With HSE06+D3, we obtain for C₂₂H₈S₆ (P-1) (at 1 GPa) (remark: doubtful: the cell isn't fully relaxed) an average volume per atom of 11.5 Å³/atom. As measured, C22H8S6 (P-1) at ambient pressure has a volume of 12.17 Å³/atom (298 K, diffraction).
With DFT-PBEsol, we obtain for CoMn (P3m1) an average volume per atom of 10.2 Å³/atom.
With DFT-r2SCAN, we obtain for α-PbO₂ (Pbcn) (at 4 GPa) an average volume per atom of 13.3 Å³/atom. In the lab, PbO2 (Pbcn) at ambient pressure shows a volume of 13.49 Å³/atom (diffraction).
With DFT-PBEsol, we obtain for Mg₂SnS₂Te (I4/mmm) an average volume per atom of 23.1 Å³/atom.
Calculations on LiSc₂BiO₆ (R3) (R3 order with 75% unlike pairs) with r2SCAN+D3(BJ) yield an average volume per atom of 11.8 Å³/atom.
With PET-OMat-S (machine-learned potential), we obtain for HgAlSbSe (R3m) an average volume per atom of 30.4 Å³/atom.
With r2SCAN-L, we obtain for In₂Al₂NAs₃ (Amm2) an average volume per atom of 21.9 Å³/atom.
Calculations on MgHg₂Hf₃Ti₃Ag₃ (Cmm2) (-0.5% uniaxial strain along [010]) with DFT-HSE06 yield an average volume per atom of 19.3 Å³/atom.
Calculations on C2N2Te (Cmce) (at 3 GPa) with HSE06+D3 yield an average volume per atom of 18.8 Å³/atom.
With HSE06+D3, we obtain for CHN (I4mm) (at 4 GPa) an average volume per atom of 10.3 Å³/atom.
Calculations on zinc-blende CdSe with PET-MAD-S 1.6 (machine-learned potential) yield an average volume per atom of 28.9 Å³/atom. Measurements on CdSe (P63mc) find a volume of 28.05 Å³/atom (diffraction).
Calculations on WAu2Ni2 (C2/m) with DFT-PBEsol yield an average volume per atom of 14.0 Å³/atom.